{"compound": "delafossite CoPdO2", "system": "[11-20], [1-100] shear strain component = +1.2%", "lab value": "unstrained CoPdO2 (R-3m): band gap = 0 eV (a metal, no gap)", "method": "r2SCAN+rVV10", "calculated band gap [eV]": 0.00}
{"compound": "AgMgAsO4", "space_group": "No. 63", "method": "MN12-SX", "calculated band gap [eV]": 2.87}
{"compound": "In4ZnCdO8", "space_group": "No. 160", "method": "AM05", "calculated band gap [eV]": 0.50}
{"compound": "Al2NP", "space_group": "No. 31", "system": "ε_biax = -2% in the (001) plane", "method": "r2SCANh", "calculated band gap [eV]": 1.11}
{"compound": "chalcopyrite CGSe", "system": "uniaxial [100] strain of +1.6%", "lab value": "unstrained CuGaSe2 (I-42d): band gap = 1.68 eV (bulk)", "method": "HSE06 hybrid DFT", "calculated band gap [eV]": 1.34}
{"compound": "Zn3Hg2MgSe6", "space_group": "No. 156", "method": "HSE06 hybrid DFT", "calculated band gap [eV]": 1.15}
{"compound": "GaTi3C", "space_group": "No. 63", "system": "uniaxial [001] strain of -2.4%", "method": "r2SCAN+SOC", "calculated band gap [eV]": 0.00}
{"compound": "Zn3Cd2S2Se3", "space_group": "No. 44", "method": "r2SCAN+D4", "calculated band gap [eV]": 1.52}
{"compound": "HfTaNbC2", "space_group": "Imm2", "method": "r2SCAN meta-GGA", "calculated band gap [eV]": 0.00}
{"compound": "SbN9", "space_group": "No. 148", "system": "under 4 GPa", "method": "GW (G0W0 from PBEsol)", "calculated band gap [eV]": 3.83}
{"compound": "Ti4CN3", "space_group": "Pmmm", "system": "on the lattice of Zr4CN3", "method": "optB88-vdW", "calculated band gap [eV]": 0.00}
{"compound": "ZnPtF6", "space_group": "No. 148", "system": "lattice parameters set to PtHgF6 values", "method": "HSE06 hybrid DFT", "calculated band gap [eV]": 3.94}